First-principles data

| formula | space group | case | theory | remark | result | experiment |
|---|---|---|---|---|---|---|
| rhombohedral Sb | - | substitutional arsenic, site fraction 1/32 | GGA-PBE | doubtful | density of states within about 0.4 eV of the Fermi level 0.181 states/eV per atom | - |
| Cd4Te3Se | P-43m | - | r²SCAN | - | volume 33.6 Å³/atom | - |
| ordered AlAs0.75P0.25 | P-43m, no. 215 | neutral arsenic interstitial, 64-atom supercell | GGA-PBEsol | - | largest shift of a host atom 0.826 Å | - |
| ScAlO3 (scandium aluminum oxide) | R3c, no. 161 | - | GGA-PBE | - | hole mass (harmonic mean over directions) 1.138 m_e | - |
| willemite-II Si3N4 | - | bismuth at the silicon position, site fraction 1/12 | PBE+D3(BJ) | - | net spin moment of the cell 0.959 μB; largest spin moment on one atom 0.129 μB | - |
| marcasite FeTe2(010) | - | 6.2 Å thick | PW91 | doubtful | work function 4.66 eV | - |
| SnGe5Si2 | R3m | Sb substituting for Si (next to 1 Si and 3 Sn), 25% Sb | LDA | - | density of states within about 0.4 eV of the Fermi level 0.201 states/eV per atom | - |
| SnPtSSe3 | Pm, no. 6 | neutral oxygen in an interstitial position, 24-atom supercell | rev-vdW-DF2 | - | largest shift of a host atom 0.383 Å | - |
| LiMg7 intermetallic | P-6m2, no. 187 | cadmium at the magnesium position (site 3 of 3), +0.5% biaxial strain in the (0001) plane, 1/21 doping | GGA-PBEsol | - | substitution energy -0.24 eV | - |
| ordered Ge0.8Si0.2 | Imma, no. 74 | - | GFN1-xTB (tight binding) | - | theoretical gap between filled and empty levels 0.036 eV | - |
| InTe (indium telluride) | P63/mmc, no. 194 | 2D form, 1 ML | PBE+D3(BJ) | - | electron affinity 3.87 eV | - |
| IrO2 | P42/mnm | (100) surface, 9.1 Å film | GGA-PBEsol | - | work function 6.37 eV | - |
| HfZrTaS6 (hafnium zirconium tantalum sulfide) | Cm, no. 8 | - | optB88-vdW | - | theoretical band gap 0.00 eV | - |
| SrSiN2(010) | P21/c, no. 14 | 3.6 Å thick | HSE06@PBE | - | theoretical smallest direct gap 2.568 eV | bulk SrSiN2 (P21/c): band gap = 4.2 eV (powder, diffuse reflectance) |
| PtPd3Si3Ge | Cc, no. 9 | - | PET-OMat-S (machine-learned potential) | - | bulk modulus 144 GPa | - |
| hexagonal WO3 | P6/mmm | - | r²SCAN | - | elastic constant C44 64.77 GPa | - |
| AuAl intermetallic | - | thin (100)-oriented layer, approximately 13 Å thick, with Tl on the outermost Al sites | GGA-PBE | - | density of states within about 0.2 eV of the Fermi level 0.393 states/eV per atom | - |
| GeSb2Te4 | R3m, no. 160 | 2D form, 1 ML | HSEsol | doubtful | ionization potential 5.55 eV | - |
| InAlSbBi(11-20) | R3m, no. 160 | 4.6 Å thick | HSE | - | ionization potential 5.09 eV | - |
| B2 CoAl | Pm-3m | (110) surface, 8.0 Å film | LDA | doubtful: it includes the strain energy of another functional's geometry | surface energy 2.56 J/m2 | - |
| β-Ga2O3 | C2/m | (001) surface, 16.8 Å film | r²SCAN | - | theoretical band gap 1.89 eV | bulk Ga2O3 (β, C2/m): optical gap = 4.7 eV (single crystal, (001) face, UV transmission) |
| wurtzite AlP(11-20) | - | 11.7 Å thick | GGA-PBE | - | ionization potential 5.76 eV | - |
| ZrTi2N3 (zirconium titanium nitride) | P-3m1, no. 164 | neutral boron in an interstitial position, 24-atom supercell | GGA-PBEsol | - | density of states within about 0.4 eV of the Fermi level 0.370 states/eV per atom | - |
| cubic Ag2O(111) | Pn-3m, no. 224 | 8.2 Å thick | PBE+D3(BJ) | - | ionization potential 5.04 eV | - |
| TiC | Immm | - | PET-OMAD-S (machine-learned potential) | - | volume 9.9 Å³/atom | TiC (Fm-3m): volume = 10.13 Å³/atom (diffraction) |
| NiCu2Al3 intermetallic | P-3m1, no. 164 | - | optB86b-vdW | doubtful: it includes the strain energy of another functional's geometry | formation energy -0.35 eV/atom | - |
| ordered PdGe0.5Si0.5 | Pmc21, no. 26 | - | GGA-PBE | without LO-TO splitting | highest zone-center phonon 333 cm-1 | - |
| ordered Na0.5Li1.5CO3 | C2/m, no. 12 | - | HSE06@PBE | - | theoretical band gap 5.77 eV | - |
| TaWS4 (tantalum tungsten sulfide) | - | 2D form | GGA-PBE | - | lattice constant a 3.270 Å; lattice constant b 5.682 Å; height between the outermost atoms 3.135 Å | - |
| IrPtSi2 | P21/m | (010) surface, 3.6 Å film | GGA-PBE | - | mean distance to the nearest neighbour 2.367 Å; distance between the film's outermost nuclei 2.434 Å; shortest distance between two atoms 2.356 Å | - |
| ZrWN2 (zirconium tungsten nitride) | P3, no. 143 | titanium at the zirconium position (3-fold site), site fraction 1/9 | GGA-PBE | doubtful: it includes the strain energy of another functional's geometry | substitution energy 0.03 eV | - |
| ordered Na2S0.5Se0.5(101) | P4/mmm, no. 123 | 7.7 Å thick | HSE06@PBE | - | ionization potential 4.66 eV | - |